DFT results

At the DFT (LDA) level, NbRhSn (F-43m) shows a cell volume per atom of 18.7 Å³ per atom. Measurements on it find a volume of 19.21 Å³/atom (diffraction). According to r²SCAN+SOC, rhombohedral Ta2Mo3 (R-3m, #166) has a cell volume per atom of 16.5 Å³ per atom. According to MACE-MPA-0 (machine-learned potential), coloradoite (mercury telluride) (-4.5% equibiaxial strain in (001)) has a cell volume per atom of 35.7 Å³ per atom. Experimentally, unstrained HgTe (F-43m) has a volume of 33.85 Å³/atom (diffraction). According to HISS, MgTaCo2 (P4/mmm) (remark: doubtful) has a cell volume per atom of 15.3 Å³ per atom. At the SG4 level, IrRhPt10 (I4/mmm) (at 1.5 GPa) shows a cell volume per atom of 14.7 Å³ per atom. At the r²SCAN+rVV10 level, tetragonal MnAg2AuS4 (I-42m, #121) (-0.5% equibiaxial strain in (001)) shows a cell volume per atom of 21.2 Å³ per atom. At the DFT-HSE06 level, ilmenite-type zinc metagermanate (R-3, #148) shows a cell volume per atom of 9.9 Å³ per atom. According to MACE-MPA-0 (machine-learned potential), hexagonal CuZn2Al6 (P-62m, #189) has a cell volume per atom of 15.6 Å³ per atom. According to DFT (LDA), cubic Nb6PdRh (Pm-3, #200) has a cell volume per atom of 16.3 Å³ per atom. At the DFT-HSE06 level, cubic RuLiZn2 (Fm-3m, #225) shows a cell volume per atom of 13.4 Å³ per atom. At the N12 level, monoclinic Cd4MgZnSe5Te (Cm, #8) (-2% equibiaxial strain in (001)) shows a cell volume per atom of 27.5 Å³ per atom. According to DFT-r2SCAN, tetragonal barium triselenide (P-42_1m, #113) has a cell volume per atom of 29.0 Å³ per atom. In experiments on it, the volume is 28.15 Å³/atom (diffraction). At the DFT-HSE06 level, tetragonal Ag2GaBO4 (I-4, #82) (-0.75% equibiaxial strain in (001)) shows a cell volume per atom of 11.3 Å³ per atom. At the DFT-PBEsol level, La2Rh3Al (R-3m) shows a cell volume per atom of 18.6 Å³ per atom. At the SOGGA11 level, W4Mo3 (R3m) shows a cell volume per atom of 15.9 Å³ per atom. At the DFT-PBEsol level, orthorhombic Hf2Nb2CN3 (Pmm2, #25) shows a cell volume per atom of 11.1 Å³ per atom. At the DFT-PBEsol level, GeSn2 (P3m1) (+3% uniaxial strain along [0001]) shows a cell volume per atom of 31.3 Å³ per atom. According to DFT-PBEsol, hexagonal zinc telluride (P6_3mc, #186) (under 1 GPa pressure) has a cell volume per atom of 27.4 Å³ per atom. In experiments on ZnTe (F-43m) at ambient pressure, the volume is 28.22 Å³/atom (diffraction). According to DFT-r2SCAN, monoclinic Cs2Au2Zn2TeSe3 (Cm, #8) has a cell volume per atom of 30.8 Å³ per atom. According to DFT-r2SCAN, cubic K2HfTeO6 (Fm-3m, #225) has a cell volume per atom of 12.8 Å³ per atom. According to rev-vdW-DF2, tetragonal ZrNbGe2Sb2 (P4mm, #99) (-1% equibiaxial strain in (001)) has a cell volume per atom of 20.4 Å³ per atom. At the DFT-r2SCAN level, SrLaPt2Ge6 (Amm2) shows a cell volume per atom of 20.4 Å³ per atom. At the r²SCAN+rVV10+SOC level, orthorhombic Sc2Zn2Sn (Cmmm, #65) shows a cell volume per atom of 18.9 Å³ per atom. According to PET-MAD-S 1.6 (machine-learned potential), trigonal Ta2Nb2CN (P3m1, #156) has a cell volume per atom of 13.8 Å³ per atom. According to PBE0, ceria (CeO2) (Fm-3m) has a cell volume per atom of 13.1 Å³ per atom. Experiment gives it a volume of 13.18 Å³/atom (298 K, diffraction). At the DFT (LDA) level, ReCu4In (F-43m) shows a cell volume per atom of 12.7 Å³ per atom. At the DFT-PBEsol level, tetragonal MgAl2GeN4 (I-42m, #121) (-1.5% equibiaxial strain in (100)) shows a cell volume per atom of 10.9 Å³ per atom. At the rVV10 level, trigonal WSnS2Se2 (P-3m1, #164) shows a cell volume per atom of 22.5 Å³ per atom. According to DFT-r2SCAN, cubic VMnAl2 (F-43m, #216) has a cell volume per atom of 12.7 Å³ per atom. At the vdW-DF2 level, rhombohedral Mg3ZnGe8 (R-3m, #166) shows a cell volume per atom of 23.6 Å³ per atom. At the PET-MAD-S 1.6 (machine-learned potential) level, hexagonal SrCaNI (P6_3mc, #186) shows a cell volume per atom of 24.8 Å³ per atom. At the AM05 level, InSbO3 (R3m) (at 4.5 GPa) shows a cell volume per atom of 15.0 Å³ per atom.